formula & symmetry & case & method & remark & calculated bandgap [eV] & measured \\
\hline
orthorhombic InGa$_3$O$_6$ & Pbca, No. 61 & - & r2SCAN meta-GGA & - & 2.5 & (In0.25Ga0.75)2O3 (alloy): band gap = 4.55 eV (PLD film) \\
Sc3GaN4 & R-3m & - & r2SCAN meta-GGA & - & 0.9 & - \\
NiMnTi2N4 (nickel manganese titanium nitride) & Pmmn, #59 & - & r2SCAN meta-GGA & - & 0.0 & - \\
triclinic AuInHfF$_6$ & P-1, No. 2 & non-spin-polarized & r2SCAN meta-GGA & - & 0.0 & - \\
orthorhombic ZrTaN$_3$ & Ibca, No. 73 & - & G0W0 with spin-orbit coupling & - & 2.0 & - \\
tetragonal Zr$_2$NbGe$_2$ & P4/mbm, No. 127 & - & r2SCAN meta-GGA & - & 0.0 & - \\
tetragonal Cs$_2$MgTe$_2$ & P4$_2$/mcm, No. 132 & - & HSE06 hybrid DFT & - & 3.0 & - \\
trigonal K$_2$LiSb$_3$O$_9$ & P-3, No. 147 & - & HSE06 hybrid DFT & - & 4.7 & - \\
monoclinic MgSc$_2$S$_4$ (magnesium scandium sulfide) & C2/m, No. 12 & - & r2SCAN meta-GGA & - & 2.0 & MgSc2S4 (Fd-3m): band gap = 3.0 eV (powder, 300 K, optical) \\
monoclinic BiOS & P2, No. 3 & - & r2SCAN+rVV10 & - & 0.9 & - \\
Sc2GaTiO5 & P-1 & - & r2SCAN+U & - & 0.0 & - \\
cubic Na$_3$TmSb$_2$ & Ia-3, No. 206 & - & HSE06 hybrid DFT & 4f levels left out & 1.9 & - \\
orthorhombic CaYMn$_2$O$_6$ & Pmc2$_1$, No. 26 & - & HSE06 hybrid DFT & - & 0.0 & - \\
monoclinic RhVS$_4$ & P2/c, No. 13 & - & r2SCAN+rVV10 & - & 0.4 & - \\
orthorhombic RbSrBr$_3$ & Cmcm, No. 63 & - & r2SCAN meta-GGA & - & 5.1 & - \\
hexagonal Ti$_2$OSe$_2$ & P6$_3$/m, No. 176 & - & r2SCAN+rVV10 & - & 0.0 & - \\